Compound  Symmetry  Case  expt.  Functional  Result
orthorhombic OSn  Pmn2$_1$  -  OSn (P4/nmm): volume 17.48 Å³/atom (diffraction)  DFT-LDA  cell volume per atom 17.2 Å3/atom
zinc blende SZn  F-43m  at a pressure of 1.5 GPa  SZn (F-43m) at ambient pressure: volume 20.51 Å³/atom (diffraction)  DFT (PBE)  cell volume per atom 19.8 Å3/atom
orthorhombic SiTi  Cmmm  uniaxial [001] strain of -2.4%  -  PBE+rVV10L  mean density of states in a window of roughly ±0.2 eV centred on E$_F$ 0.611 states/eV per atom; longitudinal stress in uniaxial tension (+) or compression (−) -4.359 GPa
trigonal CaF$_6$InLi  P-31c  -  -  DFT (PBE)  C33 73.31 GPa; C44 37.74 GPa; ν$_H$ 0.297; longitudinal acoustic velocity (polycrystalline average) 4.941 km s⁻¹; shear sound speed (polycrystalline) 2.656 km s⁻¹; Debye temperature derived from elastic moduli 367.6 K
ZrTe2  P-3m1  -  a = 3.952, c = 6.66 Å (hexagonal), density 6.38 g/cm³  PBE+D3(BJ)  a-axis length 3.876 Å; c lattice constant 6.541 Å; calculated density 6.762 g/cc; ⟨d$_{NN}$⟩ 2.887 Å; shortest Zr nearest-neighbour distance 2.887 Å; distance from Zr to its farthest first-shell neighbor 2.887 Å
trigonal Cd$_2$Hg$_3$S$_8$Zn$_3$  P3m1  -  -  DFT (PBE)  enthalpy of formation -0.47 eV atom⁻¹
triclinic ordered Hf$_{0.25}$Zr$_{0.75}$S$_2$  P1  -  -  DFT (PBE)  electron effective mass 0.66 m_0
trigonal Cu$_3$MgO$_4$  P3m1  -  -  PET-OMat-S (machine-learned potential)  K$_0$ 131 GPa